Simulation summary

CdZn4S4Te [R3m] / GGA-PBEsol (remark: without LO-TO splitting) / highest-frequency Γ mode without LO–TO splitting 333 cm-1
trigonal AlIn₅P₄As₂ [P3m1], +1.6% biaxial strain in the (0001) plane / HSE (remark: without LO-TO splitting) / highest-frequency Γ mode without LO–TO splitting 426 cm-1
BaCaNi [P21/m], -2% uniaxial strain along [100] / SevenNet-0 (machine-learned potential) (remark: doubtful: it relaxed to a cell whose proportions differ from the given one's by over 8%; without LO-TO splitting) / highest-frequency Γ mode without LO–TO splitting 181 cm-1
AgAlTe2 [I-42d], -0.8% biaxial strain in the (110) plane / r²SCAN (remark: without LO-TO splitting) / highest-frequency Γ mode without LO–TO splitting 316 cm-1
orthorhombic ZnCdMg₂Se₄ [Amm2] / r²SCAN (remark: without LO-TO splitting) / highest-frequency Γ mode without LO–TO splitting 302 cm-1
TiZrSnS6 [Cm], -1.6% biaxial strain in the (001) plane / MACE-MPA-0+D3(BJ) (machine-learned potential) (remark: without LO-TO splitting) / highest-frequency Γ mode without LO–TO splitting 344 cm-1
BaCaZnBi2 [Cmc21] / PET-OMAD-S+D3(BJ) (machine-learned potential) (remark: without LO-TO splitting) / highest-frequency Γ mode without LO–TO splitting 230 cm-1
orthorhombic GaInAu₂O₄ [Pnnm] / GGA-PBEsol (remark: without LO-TO splitting) / highest-frequency Γ mode without LO–TO splitting 672 cm-1
tetragonal magnesium germanium phosphide (MgGeP₂) [P4̄m2], -1.5% uniaxial strain along [100], other dimensions held / GGA-PBEsol (remark: without LO-TO splitting) / highest-frequency Γ mode without LO–TO splitting 394 cm-1
KIrSe2 [R-3m] / PET-OMat-S+D3(BJ) (machine-learned potential) (remark: without LO-TO splitting) / highest-frequency Γ mode without LO–TO splitting 219 cm-1
InSnSb [P3m1], +1.5% uniaxial strain along [0001] / HSE (remark: without LO-TO splitting) / highest-frequency Γ mode without LO–TO splitting 127 cm-1
tetragonal Cu₂ScYO₂Te₂ [P4mm] / MACE-MPA-0 (machine-learned potential) (remark: without LO-TO splitting) / highest-frequency Γ mode without LO–TO splitting 458 cm-1
orthorhombic ZnCdMgTe₃ [Imm2] / GGA-PBEsol (remark: without LO-TO splitting) / highest-frequency Γ mode without LO–TO splitting 274 cm-1
tetragonal AlCaSi [I4₁md] / SevenNet-l3i5 (machine-learned potential) (remark: without LO-TO splitting) / highest-frequency Γ mode without LO–TO splitting 397 cm-1
CuAu-ordered copper indium sulfide / SevenNet-l3i5+D3(BJ) (machine-learned potential) (remark: without LO-TO splitting) / highest-frequency Γ mode without LO–TO splitting 302 cm-1; vs experiment: CuInS2 (I-42d): highest zone-centre phonon = 328 cm⁻¹ (infrared spectroscopy)
3R-niobium diselenide [R3m], +1% biaxial strain in the (0001) plane, other dimensions held / rVV10 (remark: without LO-TO splitting) / highest-frequency Γ mode without LO–TO splitting 260 cm-1
trigonal Al₄CuAg₂Ir [P3m1], +1.6% uniaxial strain along [11-20] / PET-MAD-S 1.6 (machine-learned potential) (remark: without LO-TO splitting) / highest-frequency Γ mode without LO–TO splitting 367 cm-1
orthorhombic MnCa₂O₃ [Immm] / r²SCAN (remark: without LO-TO splitting) / highest-frequency Γ mode without LO–TO splitting 660 cm-1
BePb3STe3 [R3m] / r²SCAN (remark: without LO-TO splitting) / highest-frequency Γ mode without LO–TO splitting 563 cm-1
rhombohedral Ga₃Al₅As₄Bi₄ [R3m] / GGA-PBEsol (remark: without LO-TO splitting) / highest-frequency Γ mode without LO–TO splitting 356 cm-1
cubic yttrium disilicate (Y₂Si₂O₇) [Fd3̄m] / HSE (remark: without LO-TO splitting) / highest-frequency Γ mode without LO–TO splitting 784 cm-1
tetragonal Al₂In₂NAs₃ [P4̄m2] / GGA-PBEsol (remark: without LO-TO splitting) / highest-frequency Γ mode without LO–TO splitting 415 cm-1
trigonal IrCsS₂ [P3̄m1] / GGA-PBEsol (remark: without LO-TO splitting) / highest-frequency Γ mode without LO–TO splitting 340 cm-1
rhombohedral AlGa₂BP₄ [R3m] / GGA-PBEsol (remark: without LO-TO splitting) / highest-frequency Γ mode without LO–TO splitting 718 cm-1
Ba2ZrSnO6 [Fm-3m] / HSE (remark: without LO-TO splitting) / highest-frequency Γ mode without LO–TO splitting 790 cm-1
tetragonal SnGeSi₆ [P4̄2m], +2.4% biaxial strain in the (001) plane, other dimensions held / GGA-PBEsol (remark: without LO-TO splitting) / highest-frequency Γ mode without LO–TO splitting 441 cm-1
LiIn3Sb2Te2 [P-4m2] / GGA-PBEsol (remark: without LO-TO splitting) / highest-frequency Γ mode without LO–TO splitting 332 cm-1
rhombohedral NaSbTe₂ [R3m] / PET-MAD-S 1.6 (machine-learned potential) (remark: without LO-TO splitting) / highest-frequency Γ mode without LO–TO splitting 163 cm-1
cubic AgYMg₂ [F4̄3m] / GGA-PBEsol (remark: without LO-TO splitting) / highest-frequency Γ mode without LO–TO splitting 250 cm-1
tetragonal AlYSc₃N₅ [I4mm] / GGA-PBEsol (remark: without LO-TO splitting) / highest-frequency Γ mode without LO–TO splitting 776 cm-1
tetragonal OsLaSi₃ [I4mm], -3% biaxial strain in the (001) plane / HSE (remark: without LO-TO splitting) / highest-frequency Γ mode without LO–TO splitting 430 cm-1
trigonal Zn₃HgCd₂S₆ [P3m1], +2% biaxial strain in the (10-10) plane / GGA-PBEsol (remark: without LO-TO splitting) / highest-frequency Γ mode without LO–TO splitting 324 cm-1